Crystal; Space group; Case; Functional; Formation enthalpy [eV atom⁻¹]; measured
KO2; Immm, no. 71; -; DFT (r2SCAN); -0.95; KO2 (I4/mmm): formation enthalpy = -284.9 kJ/mol (298.15 K, National Bureau of Standards evaluation of measured thermochemical data)
Ag2AlCa2; Immm, no. 71; -; DFT (r2SCAN); -0.34; -
monoclinic Li2SnO3; C2/c; -; DFT (r2SCAN); -2.06; -
Al2O11Te4; P21/c, no. 14; -; hybrid DFT (HSE06); -1.60; -
InLa3Te6; Pnnm, no. 58; -; r2SCAN+rVV10; -1.51; -
GeMgP2; P-4m2, no. 115; no spin; DFT (r2SCAN); -0.33; -
Lu7O32RuY8; Cm, no. 8; -; PBE0; -2.87; -
Y4RuCd; F-43m; -; DFT (r2SCAN); -0.33; -